As measured, S (orthorhombic, Fddd) has a bulk modulus of 7.7 GPa. With vdW-DF3-opt2, we obtain for S (space group I4/mmm, no. 139) a bulk modulus of 29 GPa.

With r²SCAN+rVV10, we obtain for MoSeTe (space group P3m1, no. 156) a volume of 23.0 Å³/atom.

With r²SCAN, we obtain for BaGd2Se3 (space group P-3m1, no. 164) (remark: not the ground state) an elastic constant C13 of 50.01 GPa, an elastic constant C33 of 96.74 GPa, an elastic constant C44 of 52.06 GPa, a largest spin moment on one atom of 7.035 μB, a Poisson's ratio (Hill average) of 0.278 and a longitudinal speed of sound in a polycrystal of 3.944 km/s.

With HSE06, we obtain for LaPd3Ge (space group Imma) a volume of 20.0 Å³/atom.

Calculations on ScTaMo4 (space group C2/m, no. 12) with PET-OMat-S (machine-learned potential) yield a volume of 16.8 Å³/atom.

Calculations on WV2MoSe8 (space group Cm) (-2.4% biaxial strain in the (100) plane) with PBEsol+DMFT yield a largest lasting moment of a d shell in the paramagnet of 0.323 μB and a largest instantaneous moment of a d shell of 1.812 μB.

Calculations on cubic K3ScF6 (space group Fm-3m, no. 225) with WC yield a volume of 17.9 Å³/atom.

With HSE12, we obtain for MgCdY6Zn4 (space group P4/mmm, no. 123) a calculated band gap of 0.00 eV.

Calculations on CdAg4As2 (space group R-3m, no. 166) with r²SCAN yield a volume of 18.9 Å³/atom.

With GGA-PBEsol, we obtain for In4Al3P5As2 (space group R3m, no. 160) (uniaxial strain ∥ [11-20]: +3%, transverse dimensions constant) an energy relative to the unstrained cell of 7.913 meV/atom and a uniaxial stress, positive in tension of 3.487 GPa.

With PET-OMAD-S (machine-learned potential), we obtain for CdMoN2 (space group P63mc, no. 186) a formation energy of -0.22 eV/atom.

With HSE06+D3(BJ), we obtain for Te2O3F2 (space group P-1, no. 2) (uniaxial strain ∥ [100]: +3.6%, transverse dimensions constant) a calculated band gap of 4.70 eV.

With rSCAN, we obtain for ordered Ba0.5Sr0.5ZrO3 (space group Imm2, no. 44) (uniaxial strain ∥ [100]: +2%, transverse dimensions constant) (remark: doubtful) a hole mass (harmonic mean over directions) of 2.415 m_e.

Calculations on ordered Sn0.5Ge0.5Sc2Te4 (space group R3m, no. 160) with PET-MAD-S 1.6 (machine-learned potential) yield a shear modulus (Hill average) of 9.94 GPa, a Young's modulus (Hill average) of 27.57 GPa, an elastic constant C11 of 60.31 GPa, an elastic constant C12 of 31.70 GPa, an elastic constant C13 of 32.03 GPa and an elastic constant C33 of 54.29 GPa.

Calculations on Rb2ZrClBr5 (space group I4mm, no. 107) with r²SCAN yield a formation energy of -2.04 eV/atom.

With r²SCAN, we obtain for LiMoPO (space group Pmma) (+2.4% biaxial strain in the (100) plane) a density of states within about 0.2 eV of the Fermi level of 0.612 states/eV per atom, an energy relative to the unstrained cell of 7.526 meV/atom and a mean in-plane stress, positive in tension of 3.602 GPa.

Calculations on CaAuBi (space group P63mc) (+3% biaxial strain in the (0001) plane, other dimensions held) with HSE06 yield a calculated band gap of 0.00 eV.

With GGA-PBEsol, we obtain for ZrCo6Sn4Si2 (space group P-6m2, no. 187) (fixed ZrCo6Ge4Si2 cell) a density of states within about 0.4 eV of the Fermi level of 0.680 states/eV per atom.

Calculations on CdZn5S4Te2 (space group R3, no. 146) with GGA-PBEsol yield an elastic constant C13 of 38.77 GPa, an elastic constant C33 of 120.5 GPa, an elastic constant C44 of 21.59 GPa, a Poisson's ratio (Hill average) of 0.318, a longitudinal speed of sound in a polycrystal of 4.469 km/s and a transverse speed of sound in a polycrystal of 2.310 km/s.

Calculations on TiRe2S4Se2 (space group P3m1, no. 156) (external pressure of 4 GPa) with vdW-DF3-opt2 yield a calculated band gap of 0.00 eV.

Calculations on GaAl6NAs6 (space group Cm, no. 8) with LMBJ yield a calculated smallest direct gap of 1.081 eV.

Calculations on Ba2CuAg3O4 (space group C2/m, no. 12) ((001)-plane biaxial strain: -1.2%) with CHGNet 0.3.0 (machine-learned potential) yield a volume of 18.9 Å³/atom.

With HSE06, we obtain for TaNb2Si6 (space group P1, no. 1) a calculated band gap of 0.00 eV.

In the lab, unstrained Sr3Ti2O7 (I4/mmm) shows a volume of 12.92 Å³/atom (diffraction). Calculations on n = 2 Ruddlesden–Popper Sr3Ti2O7 ((110)-plane biaxial strain: -3%) with GGA-PBEsol yield a volume of 12.3 Å³/atom.

With AM05, we obtain for Cu2CdGeSe2Te2 (space group Fmm2) (-2.4% uniaxial strain along [100]) a density of states within about 0.2 eV of the Fermi level of 0.062 states/eV per atom.

With OFR2, we obtain for MnCo2Pb (space group Fm-3m, no. 225) a net magnetic moment of 1.29 μB/atom.

With AM05, we obtain for AsSbSTe2 (space group Imm2, no. 44) a density of states within about 0.2 eV of the Fermi level of 0.590 states/eV per atom.

Calculations on NaLiV2Se3S (space group C2/m) (+3% biaxial strain in the (001) plane) with evGW0@r²SCAN yield a calculated smallest direct gap of 1.018 eV.

With HSE06, we obtain for Rb2ZnSnTe4 (space group I-42m, no. 121) (-1% [001] uniaxial strain) a lattice constant a of 8.968 Å, a lattice constant c of 7.186 Å, a density of 4.973 g/cm³, a mean distance to the nearest neighbour of 2.945 Å, a shortest distance from Sn to its first shell of neighbours of 2.761 Å and a longest distance from Sn to its first shell of neighbours of 2.761 Å.

Calculations on SrIr2In9 (space group P6/mmm, no. 191) with vdW-DF-cx (remark: doubtful: it includes the strain energy of another functional's geometry) yield a formation energy of -0.19 eV/atom.

When unstrained Nb2O5 (phase not stated) is measured, the electron mass is 3 m_e (density-of-states). Calculations on R-Nb2O5 ((010)-plane biaxial strain: +2%) with HSE06 yield a mean electron effective mass of 0.71 m_e.

With PET-MAD-S 1.6 (machine-learned potential), we obtain for LaKF4 (space group P4/mmm) a shear modulus (Hill average) of 31.62 GPa, a Young's modulus (Hill average) of 80.36 GPa, an elastic constant C11 of 127.4 GPa, an elastic constant C12 of 39.59 GPa, an elastic constant C13 of 30.39 GPa and an elastic constant C33 of 83.44 GPa.